{"compound": "tetragonal AgCdGeNaSe₄", "space_group": "I4̄, No. 82", "method": "PBEsol", "lowest zone-centre optic mode frequency (negative when imaginary) [cm⁻¹]": 19.72}
{"compound": "Cd2CoSn", "space_group": "P63/mmc", "method": "r2SCAN", "remark": "without LO-TO splitting", "maximum zone-center phonon frequency (no LO-TO splitting) [cm⁻¹]": 214}
{"compound": "BC8 Si", "system": "at 1.5 GPa", "method": "HSE06", "volume per atom [Å3/atom]": 17.8, "expt.": "Si (Ia-3) at ambient pressure: volume = 18.26 Å³/atom (diffraction)"}
{"compound": "tetragonal NiPtTaZn", "space_group": "I4̄m2, No. 119", "method": "PET-OMat-S (machine-learned potential)", "remark": "without LO-TO splitting", "maximum zone-center phonon frequency (no LO-TO splitting) [cm⁻¹]": 211}
{"compound": "MoRh", "space_group": "P4/mmm", "method": "LAK", "mean density of states in a window of roughly ±0.2 eV centred on EF [states/eV per atom]": 0.510, "average band velocity magnitude at EF [10⁵ m/s]": 7.311, "relative total energy (Pmma phase taken as zero) [meV per atom]": 0.260}
{"compound": "PtNi3", "space_group": "R-3m", "method": "AM05", "net magnetization [μ_B/atom]": 0.57, "expt.": "Ni0.75Pt0.25 (alloy): saturation moment per atom = 0.44 μB"}
{"compound": "monoclinic CsKO₂Pd", "space_group": "C2/m, No. 12", "method": "PBEsol", "remark": "without LO-TO splitting", "maximum zone-center phonon frequency (no LO-TO splitting) [cm⁻¹]": 509}
{"compound": "α-Sn", "method": "r2SCAN", "volume per atom [Å3/atom]": 35.4, "expt.": "volume = 34.19 Å³/atom (diffraction)"}
{"compound": "rhombohedral Co₃GaSc₂", "space_group": "R3̄m, No. 166", "method": "optPBE-vdW", "volume per atom [Å3/atom]": 14.2}
{"compound": "monoclinic Au₂SeTe₂", "space_group": "C2/m, No. 12", "method": "r2SCAN", "remark": "without LO-TO splitting", "maximum zone-center phonon frequency (no LO-TO splitting) [cm⁻¹]": 127}
{"compound": "hexagonal LaRh₂Zn₃", "space_group": "P6/mmm, No. 191", "system": "-1% axial strain in the [11̄00] direction", "method": "HISS", "mean density of states in a window of roughly ±0.2 eV centred on EF [states/eV per atom]": 0.487, "energy difference ΔE with respect to the unstrained lattice [meV per atom]": 0.411, "uniaxial normal stress (compression negative) [GPa]": -0.719}
{"compound": "tetragonal perovskite BaO₃Pb", "method": "PBEsol", "remark": "without LO-TO splitting", "maximum zone-center phonon frequency (no LO-TO splitting) [cm⁻¹]": 598}
{"compound": "monoclinic S₆SnTiZr", "space_group": "Cm, No. 8", "system": "+1.6% (001) biaxial strain, out-of-plane dimension fixed", "method": "r2SCAN+D3(BJ)", "remark": "without LO-TO splitting", "maximum zone-center phonon frequency (no LO-TO splitting) [cm⁻¹]": 359}
{"compound": "monoclinic Cs₄GeS₆Si", "space_group": "Cm, No. 8", "method": "r2SCAN", "remark": "doubtful", "hole effective mass (harmonic mean over directions) [mₑ]": 2.185}
{"compound": "rhombohedral Ga₃MnNi₄", "space_group": "R3̄m, No. 166", "method": "HSE03", "mean density of states in a window of roughly ±0.2 eV centred on EF [states/eV per atom]": 0.334, "near-EF spin polarization [%]": -20.02, "highest spin moment of any atom [μ_B]": 4.167}
{"compound": "rhombohedral Ge₂N₈SiSn₃", "space_group": "R3m, No. 160", "system": "at 6 GPa", "method": "r2SCAN", "a [angstrom]": 6.004, "lattice constant c [angstrom]": 14.69, "density [g/cm³]": 6.970, "mean NN distance [angstrom]": 1.912, "min. N–1NN distance [angstrom]": 1.769, "first-shell N bond distance (max.) [angstrom]": 2.128}
{"compound": "orthorhombic CuO₂SSi", "space_group": "Pmc2₁, No. 26", "method": "r2SCAN+D3(BJ)", "volume per atom [Å3/atom]": 14.1}
{"compound": "orthorhombic ordered Zr₀.₅Ti₀.₅C", "space_group": "Pmmn, No. 59", "method": "rev-vdW-DF2", "volume per atom [Å3/atom]": 11.5}
{"compound": "tetragonal Al₂NiPt", "space_group": "P4/mmm, No. 123", "system": "+0.8% axial strain in the [001] direction", "method": "rVV10", "volume per atom [Å3/atom]": 13.8}
{"compound": "Hf2ZrTiSi2", "space_group": "Fmm2", "method": "r2SCAN", "density [g/cm³]": 8.470, "mean NN distance [angstrom]": 2.696, "a [angstrom]": 5.143, "cell length b [angstrom]": 9.147, "lattice constant c [angstrom]": 9.207, "average of the 15 shortest interatomic distances from the Ti site [angstrom]": 3.137}
{"compound": "tetragonal AsZr₂", "space_group": "I4/mmm, No. 139", "system": "-2% axial strain in the [001] direction", "method": "HSE06", "theoretical bandgap energy [eV]": 0.00}
{"compound": "monoclinic AlAs₃NSb₃", "space_group": "Cm, No. 8", "system": "cell parameters taken from In₃AlNAs₃", "method": "PBEsol", "remark": "without LO-TO splitting", "maximum zone-center phonon frequency (no LO-TO splitting) [cm⁻¹]": 662}
{"compound": "tetragonal GaO₂TeY", "space_group": "P4mm, No. 99", "method": "SevenNet-0 (machine-learned potential)", "heat of formation [eV atom⁻¹]": -2.04}
{"compound": "orthorhombic Hg₂Pb₂Se₃Te", "space_group": "Fmm2, No. 42", "method": "r2SCAN", "remark": "doubtful: the cell and its end members may not have kept one structure", "excess enthalpy over a mechanical mixture of P4̄m2 HgPbSe₂ and P4̄m2 HgPbTe₂ [meV per atom]": -1.176}